When tetragonal KAu$_5$S$_4$ [I4/m, No. 87] is calculated with the learned potential PET-MAD, at its own relaxed structure and not DFT's, the MLIP-relaxed volume is 28.50 Å3/atom, the E$_f$ (MLIP energies, MLIP-relaxed geometries) is -0.273 eV atom⁻¹ and the energy relative to competing phases from a machine-learning potential at its own optimized geometries is 69 meV atom⁻¹. We ran the learned potential PET-OMATPES, at its own relaxed structure and not DFT's on triclinic MgV$_2$SiO$_6$ [P$\bar{1}$, No. 2] and found that its MLIP-relaxed volume is 10.15 Å3/atom, its E$_f$ (MLIP energies, MLIP-relaxed geometries) is -2.751 eV atom⁻¹ and its energy relative to competing phases from a machine-learning potential at its own optimized geometries is 80 meV atom⁻¹. We ran the learned potential PET-OMATPES, at its own relaxed structure and not DFT's on orthorhombic GdU$_2$O$_6$F [Immm, No. 71] and found that its MLIP-relaxed volume is 11.95 Å3/atom, its E$_f$ (MLIP energies, MLIP-relaxed geometries) is -3.639 eV atom⁻¹ and its energy relative to competing phases from a machine-learning potential at its own optimized geometries is 113 meV atom⁻¹. We ran the learned potential PET-OMat, at its own relaxed structure and not DFT's on monoclinic Ho$_2$ScInO$_6$ [C2/m, No. 12] and found that its MLIP-relaxed volume is 12.37 Å3/atom, its E$_f$ (MLIP energies, MLIP-relaxed geometries) is -3.010 eV atom⁻¹ and its energy relative to competing phases from a machine-learning potential at its own optimized geometries is 85 meV atom⁻¹. We ran the learned potential PET-OMat, at its own relaxed structure and not DFT's on monoclinic Ba$_2$Sm$_5$Sb$_9$ [C2/m, No. 12] and found that its MLIP-relaxed volume is 33.74 Å3/atom, its E$_f$ (MLIP energies, MLIP-relaxed geometries) is -0.909 eV atom⁻¹ and its energy relative to competing phases from a machine-learning potential at its own optimized geometries is 91 meV atom⁻¹. We ran the learned potential PET-MAD, at its own relaxed structure and not DFT's on triclinic ScZrTeBr$_4$ [P$\bar{1}$, No. 2] and found that its MLIP-relaxed volume is 32.43 Å3/atom, its E$_f$ (MLIP energies, MLIP-relaxed geometries) is -1.637 eV atom⁻¹ and its energy relative to competing phases from a machine-learning potential at its own optimized geometries is 55 meV atom⁻¹. Measurements on GdO3H3 (P63/m) find a volume of 9.00 Å³/atom (diffraction). When orthorhombic GdO$_3$H$_3$ [Pmc2$_1$, No. 26] is calculated with the learned potential PET-OMATPES, at its own relaxed structure and not DFT's, the MLIP-relaxed volume is 11.42 Å3/atom, the E$_f$ (MLIP energies, MLIP-relaxed geometries) is -1.940 eV atom⁻¹ and the energy relative to competing phases from a machine-learning potential at its own optimized geometries is 117 meV atom⁻¹. We ran the learned potential PET-MAD, at its own relaxed structure and not DFT's on K2CuTeO5 [#123] and found that its MLIP-relaxed volume is 13.32 Å3/atom, its E$_f$ (MLIP energies, MLIP-relaxed geometries) is -1.211 eV atom⁻¹ and its energy relative to competing phases from a machine-learning potential at its own optimized geometries is 143 meV atom⁻¹. When orthorhombic Ti$_2$Cr [Immm, No. 71] is calculated with the learned potential PET-OMATPES, at its own relaxed structure and not DFT's, the MLIP-relaxed volume is 16.28 Å3/atom, the E$_f$ (MLIP energies, MLIP-relaxed geometries) is 0.091 eV atom⁻¹ and the energy relative to competing phases from a machine-learning potential at its own optimized geometries is 91 meV atom⁻¹. We ran the learned potential PET-MAD, at its own relaxed structure and not DFT's on trigonal HgTh$_3$O$_2$F$_2$ [P3m1, No. 156] and found that its MLIP-relaxed volume is 20.99 Å3/atom, its E$_f$ (MLIP energies, MLIP-relaxed geometries) is -2.781 eV atom⁻¹ and its energy relative to competing phases from a machine-learning potential at its own optimized geometries is 280 meV atom⁻¹. We ran the learned potential PET-OMat, at its own relaxed structure and not DFT's on cubic LiTbAl$_6$ [Fm$\bar{3}$m, No. 225] and found that its MLIP-relaxed volume is 18.47 Å3/atom, its E$_f$ (MLIP energies, MLIP-relaxed geometries) is -0.231 eV atom⁻¹ and its energy relative to competing phases from a machine-learning potential at its own optimized geometries is 34 meV atom⁻¹. When monoclinic La$_3$FeBi$_3$Sb$_3$ [C2, No. 5] is calculated with the learned potential PET-OMATPES, at its own relaxed structure and not DFT's, the MLIP-relaxed volume is 30.75 Å3/atom, the E$_f$ (MLIP energies, MLIP-relaxed geometries) is -0.809 eV atom⁻¹ and the energy relative to competing phases from a machine-learning potential at its own optimized geometries is 109 meV atom⁻¹. When orthorhombic Y$_2$Pt$_3$Si [Cmce, No. 64] is calculated with the learned potential PET-MAD, at its own relaxed structure and not DFT's, the MLIP-relaxed volume is 19.16 Å3/atom, the E$_f$ (MLIP energies, MLIP-relaxed geometries) is -1.269 eV atom⁻¹ and the energy relative to competing phases from a machine-learning potential at its own optimized geometries is 23 meV atom⁻¹. We ran the learned potential PET-OMATPES, at its own relaxed structure and not DFT's on rhombohedral Th$_2$Ta$_2$Fe$_{15}$ [R$\bar{3}$m, No. 166] and found that its MLIP-relaxed volume is 14.59 Å3/atom, its E$_f$ (MLIP energies, MLIP-relaxed geometries) is 0.021 eV atom⁻¹ and its energy relative to competing phases from a machine-learning potential at its own optimized geometries is 49 meV atom⁻¹. When orthorhombic CaTi$_4$N$_6$ [Pmmm, No. 47] is calculated with the learned potential PET-MAD, at its own relaxed structure and not DFT's, the MLIP-relaxed volume is 13.19 Å3/atom, the E$_f$ (MLIP energies, MLIP-relaxed geometries) is -1.588 eV atom⁻¹ and the energy relative to competing phases from a machine-learning potential at its own optimized geometries is 102 meV atom⁻¹. When tetragonal Pd$_4$O$_3$Cl$_2$ [I$\bar{4}$m2, No. 119] is calculated with the learned potential PET-MAD, at its own relaxed structure and not DFT's, the MLIP-relaxed volume is 15.75 Å3/atom, the E$_f$ (MLIP energies, MLIP-relaxed geometries) is -0.552 eV atom⁻¹ and the energy relative to competing phases from a machine-learning potential at its own optimized geometries is 59 meV atom⁻¹. When monoclinic Ba$_4$CuO$_5$ [P2$_1$/m, No. 11] is calculated with the learned potential PET-MAD, at its own relaxed structure and not DFT's, the MLIP-relaxed volume is 19.37 Å3/atom, the E$_f$ (MLIP energies, MLIP-relaxed geometries) is -2.360 eV atom⁻¹ and the energy relative to competing phases from a machine-learning potential at its own optimized geometries is 79 meV atom⁻¹. We ran the learned potential PET-MAD, at its own relaxed structure and not DFT's on orthorhombic RbLaTi$_2$O$_6$ [Amm2, No. 38] and found that its MLIP-relaxed volume is 12.23 Å3/atom, its E$_f$ (MLIP energies, MLIP-relaxed geometries) is -3.321 eV atom⁻¹ and its energy relative to competing phases from a machine-learning potential at its own optimized geometries is 6 meV atom⁻¹. When EuBO3 (P-1) is measured, the volume is 11.64 Å³/atom (diffraction). When monoclinic EuBO$_3$ [P2$_1$, No. 4] is calculated with the learned potential PET-OMATPES, at its own relaxed structure and not DFT's, the MLIP-relaxed volume is 11.05 Å3/atom, the E$_f$ (MLIP energies, MLIP-relaxed geometries) is -2.953 eV atom⁻¹ and the energy relative to competing phases from a machine-learning potential at its own optimized geometries is 83 meV atom⁻¹. When LaPtSn (Pnma) is measured, the volume is 23.63 Å³/atom (diffraction). When cubic LaPtSn [F$\bar{4}$3m, No. 216] is calculated with the learned potential PET-MAD, at its own relaxed structure and not DFT's, the MLIP-relaxed volume is 26.69 Å3/atom, the E$_f$ (MLIP energies, MLIP-relaxed geometries) is -1.069 eV atom⁻¹ and the energy relative to competing phases from a machine-learning potential at its own optimized geometries is 74 meV atom⁻¹. We ran the learned potential PET-OMATPES, at its own relaxed structure and not DFT's on trigonal Cs$_3$KNiSe$_3$ [P31c, No. 159] and found that its MLIP-relaxed volume is 39.71 Å3/atom, its E$_f$ (MLIP energies, MLIP-relaxed geometries) is -1.056 eV atom⁻¹ and its energy relative to competing phases from a machine-learning potential at its own optimized geometries is 71 meV atom⁻¹. Measurements on Cs3Mo2Cl9 (P63/mmc) find a volume of 29.07 Å³/atom (diffraction). We ran the learned potential PET-OMATPES, at its own relaxed structure and not DFT's on Cs3Mo2Cl9 [R3m] and found that its MLIP-relaxed volume is 29.88 Å3/atom, its E$_f$ (MLIP energies, MLIP-relaxed geometries) is -1.731 eV atom⁻¹ and its energy relative to competing phases from a machine-learning potential at its own optimized geometries is 6 meV atom⁻¹. When tetragonal Ag$_4$GaP$_5$ [I$\bar{4}$, No. 82] is calculated with the learned potential PET-MAD, at its own relaxed structure and not DFT's, the MLIP-relaxed volume is 18.52 Å3/atom, the E$_f$ (MLIP energies, MLIP-relaxed geometries) is -0.064 eV atom⁻¹ and the energy relative to competing phases from a machine-learning potential at its own optimized geometries is 67 meV atom⁻¹. When W3Os3SiB2 [P-62m] is calculated with the learned potential PET-MAD, at its own relaxed structure and not DFT's, the MLIP-relaxed volume is 12.60 Å3/atom, the E$_f$ (MLIP energies, MLIP-relaxed geometries) is -0.069 eV atom⁻¹ and the energy relative to competing phases from a machine-learning potential at its own optimized geometries is 197 meV atom⁻¹. We ran the learned potential PET-OMATPES, at its own relaxed structure and not DFT's on tetragonal SrMnSiTe$_4$ [I$\bar{4}$, No. 82] and found that its MLIP-relaxed volume is 33.90 Å3/atom, its E$_f$ (MLIP energies, MLIP-relaxed geometries) is -0.802 eV atom⁻¹ and its energy relative to competing phases from a machine-learning potential at its own optimized geometries is 22 meV atom⁻¹. We ran the learned potential PET-OMATPES, at its own relaxed structure and not DFT's on trigonal KNa$_2$GdBi$_2$ [P$\bar{3}$m1, No. 164] and found that its MLIP-relaxed volume is 32.41 Å3/atom, its E$_f$ (MLIP energies, MLIP-relaxed geometries) is -0.640 eV atom⁻¹ and its energy relative to competing phases from a machine-learning potential at its own optimized geometries is 84 meV atom⁻¹. We ran the learned potential PET-MAD, at its own relaxed structure and not DFT's on orthorhombic HgCdAsI [P2$_1$2$_1$2$_1$, No. 19] and found that its MLIP-relaxed volume is 35.27 Å3/atom, its E$_f$ (MLIP energies, MLIP-relaxed geometries) is -0.354 eV atom⁻¹ and its energy relative to competing phases from a machine-learning potential at its own optimized geometries is -25 meV atom⁻¹. We ran the learned potential PET-OMATPES, at its own relaxed structure and not DFT's on rhombohedral LiMnO$_3$H$_3$ [R3c, No. 161] and found that its MLIP-relaxed volume is 7.75 Å3/atom, its E$_f$ (MLIP energies, MLIP-relaxed geometries) is -1.466 eV atom⁻¹ and its energy relative to competing phases from a machine-learning potential at its own optimized geometries is 43 meV atom⁻¹. When orthorhombic HgTaBO$_5$ [Imma, No. 74] is calculated with the learned potential PET-MAD, at its own relaxed structure and not DFT's, the MLIP-relaxed volume is 14.83 Å3/atom, the E$_f$ (MLIP energies, MLIP-relaxed geometries) is -2.129 eV atom⁻¹ and the energy relative to competing phases from a machine-learning potential at its own optimized geometries is 178 meV atom⁻¹. When Ac3BO6 [Cm] is calculated with the learned potential PET-MAD, at its own relaxed structure and not DFT's, the MLIP-relaxed volume is 16.42 Å3/atom, the E$_f$ (MLIP energies, MLIP-relaxed geometries) is -3.298 eV atom⁻¹ and the energy relative to competing phases from a machine-learning potential at its own optimized geometries is 138 meV atom⁻¹. We ran the learned potential PET-MAD, at its own relaxed structure and not DFT's on Cs2Pb3F14 [P-1] and found that its MLIP-relaxed volume is 19.12 Å3/atom, its E$_f$ (MLIP energies, MLIP-relaxed geometries) is -2.352 eV atom⁻¹ and its energy relative to competing phases from a machine-learning potential at its own optimized geometries is -5 meV atom⁻¹. We ran the learned potential PET-OMATPES, at its own relaxed structure and not DFT's on rhombohedral Ca$_2$CoNi$_3$ [R$\bar{3}$m, No. 166] and found that its MLIP-relaxed volume is 15.35 Å3/atom, its E$_f$ (MLIP energies, MLIP-relaxed geometries) is -0.053 eV atom⁻¹ and its energy relative to competing phases from a machine-learning potential at its own optimized geometries is 46 meV atom⁻¹.